Simulation summary

Compound & Space group & Case & Theory & Volume [Å³/atom] & measured \\
\hline
CuAlCl4 & P2/m & -2.4% uniaxial strain along [100] & PBE+D3(BJ) & 20.2 & unstrained CuAlCl4 (Pna21): volume 25.06 Å³/atom (293 K, diffraction) \\
CSiO4 & P321, trigonal & - & MACE-MPA-0 (machine-learned potential) & 11.7 & - \\
Co2NiSi6 & Immm & at 20 GPa & GFN1-xTB (tight binding) & 12.5 & - \\
EuAl2Si2 & P-3m1 & +1% uniaxial strain along [0001] & PET-OMat-S (machine-learned potential) & 21.6 & unstrained EuAl2Si2 (P-3m1): volume 21.98 Å³/atom (293 K, diffraction) \\
CuGeAl2S5 & P3m1, trigonal & - & rev-vdW-DF2 & 17.6 & - \\
Mn3FeNi4 & P4/mmm, tetragonal & - & PBEsol & 11.6 & - \\
BiSb3Se2Te4 & Pm, monoclinic & - & PET-MAD-S 1.6+D3(BJ) (machine-learned potential) & 31.4 & - \\
Cs3CdBr5 & I4/mcm, tetragonal & - & PBEsol & 39.4 & volume 40.29 Å³/atom (diffraction) \\